Within HSE06, LiLaS2 in No. 14 is found to have a theoretical least direct gap of 3.27 eV and a theoretical band gap with spin-orbit coupling of 2.80 eV.
Within GW (G₀W₀@r2SCAN), BiInSe3 in Cmc21 is found to have a theoretical least direct gap of 1.92 eV, a quasiparticle weight at valence top of 0.76, a quasiparticle weight at conduction bottom of 0.78, a theoretical band gap with spin-orbit coupling of 1.26 eV and a theoretical least direct gap with spin-orbit coupling of 1.63 eV. Measurements on BiInSe3 (alloy, R-3m) find a band gap of 0.85 eV (film, optical).
Within HSE06, FeGeOS in No. 29 is found to have a theoretical least direct gap of 2.32 eV.
Within HSE06, BaCdSbF in No. 129 is found to have a theoretical least direct gap of 0.87 eV, a theoretical band gap with spin-orbit coupling of 0.64 eV and a theoretical least direct gap with spin-orbit coupling of 0.64 eV.
KNaNpSe3 in No. 11 was studied in HSE06, where its theoretical least direct gap equals 1.81 eV.
AgCuI2 in No. 31 was studied in HSE06, where its theoretical least direct gap equals 2.44 eV, its theoretical band gap with spin-orbit coupling equals 2.20 eV and its theoretical least direct gap with spin-orbit coupling equals 2.20 eV.
TlAs4F13 in No. 82 was studied in HSE06, where its theoretical least direct gap equals 7.04 eV, its theoretical band gap with spin-orbit coupling equals 6.58 eV and its theoretical least direct gap with spin-orbit coupling equals 6.78 eV.
MgPTe3 in No. 148 was studied in HSE06, where its theoretical least direct gap equals 1.79 eV, its theoretical band gap with spin-orbit coupling equals 1.69 eV and its theoretical least direct gap with spin-orbit coupling equals 1.75 eV.
Within HSE06, SrCrReO6 in P312 is found to have a theoretical least direct gap of 2.52 eV and a theoretical band gap with spin-orbit coupling of 2.43 eV.
Na3Ce2TiSe6 in No. 12 was studied in r2SCAN+rVV10, where its theoretical least direct gap equals 0.20 eV.
CaZn2WN4 in No. 31 was studied in HSE06, where its theoretical least direct gap equals 4.00 eV, its theoretical band gap with spin-orbit coupling equals 3.47 eV and its theoretical least direct gap with spin-orbit coupling equals 3.98 eV.
NaAuF5 in No. 2 was studied in HSE06, where its theoretical least direct gap equals 3.66 eV, its theoretical band gap with spin-orbit coupling equals 3.42 eV and its theoretical least direct gap with spin-orbit coupling equals 3.48 eV.
Within GW (G₀W₀@r2SCAN), LaOS in No. 64 is found to have a theoretical least direct gap of 3.63 eV, a quasiparticle weight at valence top of 0.78, a quasiparticle weight at conduction bottom of 0.80, a theoretical band gap with spin-orbit coupling of 3.06 eV and a theoretical least direct gap with spin-orbit coupling of 3.63 eV. Measurements on it find a band gap of 2.56 eV (powder, diffuse reflectance).
Within HSE06, Li3TmSc2Se6 in No. 12 (remark: 4f levels left out) is found to have a theoretical least direct gap of 2.78 eV.
Within HSE06, Ca2PbCdCl8 in P2/m is found to have a theoretical least direct gap of 5.20 eV, a theoretical band gap with spin-orbit coupling of 4.34 eV and a theoretical least direct gap with spin-orbit coupling of 4.54 eV.
Within HSE06, Pb3Zr2TiO9 in No. 156 is found to have a theoretical least direct gap of 4.01 eV, a theoretical band gap with spin-orbit coupling of 3.75 eV and a theoretical least direct gap with spin-orbit coupling of 3.75 eV.
cubic double perovskite Ba2DyOsO6 was studied in HSE06 (remark: 4f levels left out), where its theoretical least direct gap equals 2.15 eV.
Within r2SCAN+U, Zn2NiMn3O8 in No. 12 is found to have a theoretical least direct gap of 0.73 eV.
Within r2SCAN, Li4ZnSe3 in No. 9 is found to have a theoretical least direct gap of 2.46 eV.
Within r2SCAN+U+rVV10, CsCrPuCl6 in No. 5 is found to have a theoretical least direct gap of 1.04 eV and a theoretical band gap with spin-orbit coupling of 0.99 eV.
Ca4V2O9 in No. 165 was studied in HSE06, where its theoretical least direct gap equals 3.68 eV and its theoretical band gap with spin-orbit coupling equals 3.65 eV.
CaO in P63/mmc was studied in HSE06, where its theoretical least direct gap equals 5.47 eV and its theoretical band gap with spin-orbit coupling equals 5.09 eV. Experiment gives CaO (Fm-3m) a band gap of 7.0 eV. Experiment gives CaO (NaCl type, Fm-3m) a smallest direct gap of 6.88 eV (single crystal, 2 K, direct gap at X point).
Within GW (G₀W₀@r2SCAN), scandium aluminate perovskite in No. 62 is found to have a theoretical least direct gap of 7.85 eV, a quasiparticle weight at valence top of 0.79 and a quasiparticle weight at conduction bottom of 0.79.
Within HSE06, copper(II) triflate in No. 2 is found to have a theoretical least direct gap of 4.11 eV.
Within HSE06, Ag6MgS4 in No. 137 is found to have a theoretical least direct gap of 1.61 eV and a theoretical band gap with spin-orbit coupling of 1.55 eV.
Within HSE06, Mn12O7F17 in No. 1 is found to have a theoretical least direct gap of 1.68 eV.
ZnNiP2O7 in No. 2 was studied in HSE06, where its theoretical least direct gap equals 5.11 eV.
C10H13NO3 in No. 2 was studied in r2SCAN+rVV10, where its theoretical least direct gap equals 2.68 eV.
Within HSE06, NaBaGaSe3 in No. 62 is found to have a theoretical least direct gap of 2.75 eV and a theoretical band gap with spin-orbit coupling of 2.72 eV.
Within GW (G₀W₀@r2SCAN), ErMoO4Cl in No. 12 (remark: 4f levels left out) is found to have a theoretical least direct gap of 5.73 eV, a quasiparticle weight at valence top of 0.80 and a quasiparticle weight at conduction bottom of 0.80.
Within HSE06, Tl2PtF5 in Immm is found to have a theoretical least direct gap of 2.58 eV.
ordered AgTe0.5S0.5 in No. 4 was studied in HSE06, where its theoretical least direct gap equals 1.61 eV, its theoretical band gap with spin-orbit coupling equals 1.08 eV and its theoretical least direct gap with spin-orbit coupling equals 1.50 eV.